{"compound": "IrPtCu9Al", "space_group": "Imm2", "method": "LDA", "unit cell dimension a [Å]": 3.663, "unit-cell edge length b [Å]": 7.215, "length of lattice vector c [Å]": 10.75, "density ρ [g/cc]": 11.53, "average nearest-neighbour interatomic distance [Å]": 2.514, "d_min(Pt–first shell) [Å]": 2.554}
{"compound": "tetragonal LiInO2", "system": "+2% uniaxial strain along [001], other dimensions held", "method": "PET-OMAD-S (machine-learned potential)", "strain energy E_s [meV/atom]": 1.417, "uniaxial stress (tension positive) [GPa]": 1.901}
{"compound": "ordered Nb0.5Ta0.5Mo", "space_group": "Fm-3m", "method": "PET-OMat-S (machine-learned potential)", "enthalpy of formation [eV per atom]": -0.14}
{"compound": "YScAl2O6", "space_group": "P-3m1", "system": "on the lattice of YLuAl2O6", "method": "PBEsol", "min. optical phonon freq. at Γ (imag. as negative) [1/cm]": 118.5}
{"compound": "3C-SiC", "space_group": "F-43m", "system": "+1.5% biaxial strain in the (111) plane", "expt.": "unstrained SiC (F-43m): volume 10.35 Å³/atom (diffraction)", "method": "PET-OMAD-S (machine-learned potential)", "mean atomic volume [A^3/atom]": 10.6}
{"compound": "W4S5Se3", "space_group": "Cm", "system": "Cm order with 45% unlike pairs", "method": "PET-MAD-S 1.6+D3(BJ) (machine-learned potential)", "mean atomic volume [A^3/atom]": 19.0}
{"compound": "HfZrTi2O8", "space_group": "C2/m", "system": "-1% biaxial strain in the (100) plane", "method": "PBE", "remark": "doubtful", "electron effective mass m* [mₑ]": 0.92}
{"compound": "alpha-Sn", "method": "RPBE", "remark": "doubtful", "D(E) averaged from about 0.2 eV below to about 0.2 eV above E_F [states/eV per atom]": 0.071}
{"compound": "C", "space_group": "R-3m", "system": "+0.5% uniaxial strain along [11-20]", "expt.": "unstrained C (phase not stated): density 2.25 g/cm³ (black form)", "method": "rVV10", "length of lattice vector c [Å]": 20.64, "density ρ [g/cc]": 2.185, "average nearest-neighbour interatomic distance [Å]": 1.426, "d_min(C–first shell) [Å]": 1.426, "maximum first-shell C–neighbour separation r_max [Å]": 1.431, "average lateral strain [%]": 0.015}
{"compound": "KTiZr2O6", "space_group": "P4/mmm", "method": "MACE-MPA-0 (machine-learned potential)", "min. optical phonon freq. at Γ (imag. as negative) [1/cm]": -285.8}
{"compound": "ordered Ta0.5Nb0.5N", "space_group": "Imm2", "method": "rVV10", "theoretical band-gap energy [eV]": 0.44}
{"compound": "zincblende AlP", "space_group": "F-43m", "expt.": "melting point 2800 K (zincblende)", "method": "r2SCAN", "T_m [K]": 2224}
{"compound": "Na2Au2TeSe", "space_group": "P4mm", "system": "at 1.5 GPa", "method": "LDA", "remark": "without LO-TO splitting", "highest phonon wavenumber at q = 0 (without LO–TO splitting) [1/cm]": 195}
{"compound": "ZrPtSi4", "space_group": "Amm2", "system": "at 3 GPa", "method": "WC", "D(E) averaged from about 0.2 eV below to about 0.2 eV above E_F [states/eV per atom]": 0.461}
{"compound": "Sr2BiNbO6", "space_group": "Amm2", "method": "AM05", "mean atomic volume [A^3/atom]": 23.2}
{"compound": "hcp Zr", "expt.": "volume 23.28 Å³/atom (diffraction)", "method": "r2SCAN", "mean atomic volume [A^3/atom]": 23.4}